First-principles data

ZnPbGeO4 in Pmc2_1 was studied in r2SCAN meta-GGA, where its volume equals 13.1 Å³ per atom. Within SCAN, chalcopyrite ZnGeP2 in I-42d (-0.5% biaxial strain in the (001) plane) is found to have a volume of 19.7 Å³ per atom. Experiment gives unstrained ZnGeP2 (I-42d) a volume of 20.05 Å³/atom (diffraction). Within TM, K2LiIrBr6 (potassium lithium iridium bromide) in P-3m1 is found to have a volume of 28.2 Å³ per atom. Ba2Al3GaSe8 (barium aluminum gallium selenide) in Pm was studied in GGA-PBEsol, where its volume equals 28.0 Å³ per atom. Sr3PN in Cm was studied in optPBE-vdW, where its volume equals 28.0 Å³ per atom. Hf2MoCN2 in Imm2 was studied in r2SCAN meta-GGA, where its volume equals 11.4 Å³ per atom. NbV3Au3 intermetallic in P6mm was studied in r2SCAN meta-GGA (remark: not the ground state; doubtful), where its volume equals 16.3 Å³ per atom. Mg2Zn3Se3Te2 in Cm was studied in GGA-PBEsol, where its volume equals 26.1 Å³ per atom. Within r2SCAN meta-GGA, Sc2HfLi intermetallic in P4/mmm is found to have a volume of 23.1 Å³ per atom. Li2AuCl (lithium gold chloride) in Fm-3m was studied in rSCAN, where its volume equals 18.5 Å³ per atom. Within SCAN, Mo4SiGe in I422 is found to have a volume of 14.7 Å³ per atom. Within r2SCAN+SOC, BaSr3Zn4In4 in Pm is found to have a volume of 27.3 Å³ per atom. InGa4P2As3 in R3m (P = 2 GPa) was studied in GFN1-xTB (tight binding), where its volume equals 22.9 Å³ per atom. YV2Ga2 in I4/mmm was studied in GGA-PBEsol, where its volume equals 17.0 Å³ per atom. Within PBE0-1/3, SSe2 in P4_12_12 is found to have a volume of 26.1 Å³ per atom. Within DFT-LDA, CaY2Pt3 in P4/mmm is found to have a volume of 20.0 Å³ per atom.